DFT results

Crystal; Space group; System; expt.; Theory; Result
MgCl₂; Pnnm, no. 58; -; MgCl2 (P-3m1): volume = 22.68 Å³/atom (diffraction); r2SCAN+rVV10; volume per atom 21 Å³ per atom
NaSbBr₂F₂; P1̄, no. 2; -; -; DD-r2SCANH with spin-orbit coupling; offset of the lowest direct gap above the band gap computed with DD-r²SCANH 0.06 eV
filled β-cristobalite-type CsTaN2; Fd-3m; -; -; r2SCAN meta-GGA; volume per atom 22 Å³ per atom
TaReP; Pnma; wavelength: 633, thickness: 10; -; DFT (PBEsol); "intermediate-to-maximum principal plasma frequency ratio 0.95; reflectivity R(λ = 633 nm) 53 %; plasmonic quality factor −ε1/ε2 at 633 nm 0.00; CIELAB lightness 76; CIELAB red–green component 2; b* -2"
NbRh₃; Pm3̄m, no. 221; -; volume = 14.34 Å³/atom (diffraction); r2SCAN meta-GGA; volume per atom 14 Å³ per atom
(BCl3)(BI3); P-6; -; -; r2SCAN+rVV10; "mass per unit volume 3.09 g/cm³; energy above the lowest-energy combination of other phases 21 meV atom⁻¹; atomization energy per atom 3.21 eV/atom"
Rb₃Cl₂; R3̄m, no. 166; -; -; r2SCAN, for the best-conducting or the mean polarisation; "photon energy at which the interband ε2 reaches 1 for the best-conducting or the mean polarization 6.89 eV; lowest plasmon resonance energy (max-conductivity or avg. polarization) 1.60 eV"
Ca₃SiO; P6₃/mmc, no. 194; temperature: 300; -; PET-OMat, anharmonic (SCPH), static frequency at 300 K, on a structure that the potential relaxed and DFT didn't; static frequency of the lowest-lying zone-centre optic mode at 300 K by SCPH with a machine-learning interatomic potential -17 1/cm
Nb₂CAs MAX phase; P6₃/mmc, no. 194; -; density = 8.05 g/cm³; r2SCAN+rVV10; "mass per unit volume 7.93 g/cm³; energy above the lowest-energy combination of other phases -7 meV atom⁻¹; atomization energy per atom 6.86 eV/atom; density of states at the Fermi level 0.33 per eV per atom"
SrRu₂As₂; I4/mmm, no. 139; -; -; DFT (PBEsol); "logarithmic average phonon frequency ω_log 11.5 meV; λL (clean limit) 68 nm; ξ0 (clean limit) 1827 nm; λ × mean-squared phonon energy 111 meV²"
Sm₂VO₄(PO₄); C2/m, no. 12; -; -; r2SCAN meta-GGA; bulk modulus B0 138 GPa
rhombohedral HgTiO₃; R3c, no. 161; -; -; HSE06 hybrid DFT; calculated smallest valence-to-conduction band separation at the same k-point 2.79 eV
ThAgPO; P4/nmm, no. 129; -; -; r2SCAN meta-GGA; static relative permittivity 40
BeTe; P4/nmm, no. 129; -; BeTe (F-43m): band gap = 2.8 eV; HSE06+D3; calculated band gap 2.2 eV
CsPbF₃; R3m, no. 160; -; -; HSE06 hybrid DFT; calculated smallest valence-to-conduction band separation at the same k-point 6.38 eV
KAuCdPo₂; I4̄m2, no. 119; -; -; HSE06 with spin-orbit coupling; "HSE06+SOC band gap 0.00 eV; topological gap (HSE06) 0.00 eV"